First-principles data

zirconium platinum tin silicide (Zr₂Pt₂SnSi) (R3m); MACE-MPA-0 (machine-learned potential); V/N 20.5 Å3/atom
In₄PAs₂Sb (I4̄2m); DFT-LDA; calculated HOMO-LUMO gap 0.050 eV
arsenic(III) selenide (C2/m), vanadium atom occupying an arsenic lattice site (3-fold site), 1 out of 12; SOGGA; calculated HOMO-LUMO gap 0.000 eV
PtS (P42/m), Zn substituting for Pt (site 3 of 3), 1 in 16; r2SCAN meta-GGA; unit-cell parameter a 6.450 Å; length of lattice vector c 6.653 Å; mean dopant–neighbour distance over the 4 closest atoms 2.449 Å; per-atom volume change ΔV/V0 0.561 %
tantalum niobium tungsten carbide (TaNb₂WC₄) (R3m), (112̄0)-oriented surface, thickness t = 7.8 Å; DFT (PBEsol); DOS within ~0.2 eV of EF 0.503 states/eV per atom
tantalum manganese silicide (Ta₂Mn₃Si) (P6₃/mmc); DFT (PBEsol); V/N 12.9 Å3/atom
B-Ta2O5 (C2/c), Ge substituting for Ta, 1 in 8; r2SCAN+rVV10; substitutional energy 7.20 eV
barium tungsten oxide (BaW₂O₆) (C2/m), niobium atom occupying a tungsten lattice site (Nb_W), 1 out of 8; HSE06 hybrid DFT; calculated HOMO-LUMO gap 0.000 eV
K2NiF4-type dicalcium germanate; SevenNet-l3i5 (machine-learned potential); V/N 12.1 Å3/atom [experiment: Ca2GeO4 (Pnma): volume 14.46 Å³/atom (295 K, diffraction)]
Hf2SnSe5Te (Cm), sheet, 2 layers; MS-PBEl (remark: doubtful: the smearing may have much effect on the result); conduction band minimum below the vacuum level 5.33 eV
potassium mercury telluride (K₂HgTe₂) (C2/m), (0 1 0)-oriented surface, thickness t = 7.0 Å; HISS (remark: doubtful: it includes the strain energy of another functional's geometry); E_surf 0.11 J/m^2
LaAu₂Ag₂ intermetallic (I4/mmm); r2SCAN meta-GGA; E_form -0.49 eV atom⁻¹
MgY₂Zn₄ intermetallic (C2/m); PET-MAD-S 1.6 (machine-learned potential); E_form -0.39 eV atom⁻¹
lanthanum manganese iridium silicide (La₂MnIr₃Si₄) (C222), arsenic atom occupying a silicon lattice site (As_Si) (site 3 of 3), 1 out of 12; DFT (PBEsol); substitutional energy 0.04 eV
YNb2Fe2 (I4/mmm), neutral N interstitial, 25-atom cell, from the pure elements; r2SCAN+rVV10; defect formation enthalpy ΔHf -1.72 eV
HfTi3C2N2 (P4mm); DFT (PBEsol); c33 608.5 GPa; c44 187.3 GPa; Poisson's ratio from the Hill-averaged bulk and shear moduli 0.201; polycrystalline longitudinal sound velocity 8.446 km s⁻¹; polycrystalline transverse sound velocity 5.167 km s⁻¹; Debye temperature from elastic wave velocities 782.0 K
CdHg₆SeTe₂S₄ (Cm); DFT (PBEsol); E_form -0.22 eV atom⁻¹
InAl₈ intermetallic (I4/mmm), (0 0 1)-oriented surface, thickness t = 4.0 Å; DFT (PBEsol) (remark: doubtful); DOS within ~0.2 eV of EF 0.545 states/eV per atom
Sr₂MgAu₃Ga₄ intermetallic (P4̄m2), neutral magnesium self-interstitial (Mgᵢ), supercell of 30 atoms; HSE06 hybrid DFT; DOS within ~0.4 eV of EF 0.387 states/eV per atom
Y₅RuCu₄ intermetallic, thin film exposing the (110) face, approximately 7 Å thick, with Pd on the outermost Cu sites; HSE06 hybrid DFT; calculated VBM–CBM gap 0.00 eV
Ag₃Zn₃Al₂ intermetallic (C2/m), (0 1 0)-oriented surface, thickness t = 4.6 Å; r2SCAN meta-GGA; mean NN distance 2.702 Å; height difference between the highest and lowest nuclei in the film 2.652 Å; minimum nearest-neighbour distance 2.631 Å
lead cadmium tin sulfide (Pb₆CdSnS₈) (P2/m), neutral lead vacancy (V_Pb) (site 1 of 4), 32-atom simulation cell, with respect to the elemental phases; DFT (PBEsol); defect formation enthalpy ΔHf 1.39 eV
WMo₃S₂Se₆ (Pmm2), iron atom occupying a molybdenum lattice site (Fe_Mo) (site 2 of 3), 1 out of 6; HSE06 hybrid DFT; cell spin magnetic moment 2 Bohr magnetons; maximum local spin moment 3.110 Bohr magnetons
Sn3PtS8 (P2/m), sheet, 2 layers; rev-vdW-DF2; ionization potential (IP) 6.54 eV
TiPt₂S₂Se₄ (P3̄m1), neutral titanium vacancy (V_Ti), supercell of 36 atoms; r2SCAN+D3(BJ); mean outward relaxation of the nearest neighbours around the defect 0.070 Å; largest displacement of a host atom 0.213 Å
scandium indium tin carbide (Sc₄InSnC₂) (P6̄m2), (112̄0)-oriented surface, thickness t = 8.3 Å; r2SCAN+SOC; work function Φ 3.13 eV
Mg2Zn3S4Te (R3m), (11-20) surface, 7.9 Å film; r2SCAN+rVV10; conduction band minimum below the vacuum level 3.32 eV
Tl4SSe (C2/m); PET-OMat-S (machine-learned potential); V/N 34.7 Å3/atom
CdAl2Te4 (P-42m), neutral He interstitial, 28-atom cell; HSE06 hybrid DFT; calculated largest energy gap near the Fermi level 2.223 eV; calculated HOMO-LUMO gap 2.223 eV
hafnium tantalum niobium nitride (HfTa₃Nb₂N₆) (P3m1), neutral hafnium vacancy (V_Hf), 48-atom simulation cell, with respect to the elemental phases; DFT (PBEsol); defect formation enthalpy ΔHf 1.70 eV
LiScTi2O6 (Pmc21), neutral Li vacancy, 40-atom cell; DD-r2SCANH (remark: doubtful); calculated largest energy gap near the Fermi level 2.521 eV
ferroelectric lithium metatantalate (R3c), sodium atom occupying a lithium lattice site (Na_Li), 1 out of 8; DFT (PBEsol); calculated largest energy gap near the Fermi level 3.667 eV; calculated HOMO-LUMO gap 3.667 eV [experiment: undoped LiTaO3 (R3c): band gap 4.7 eV]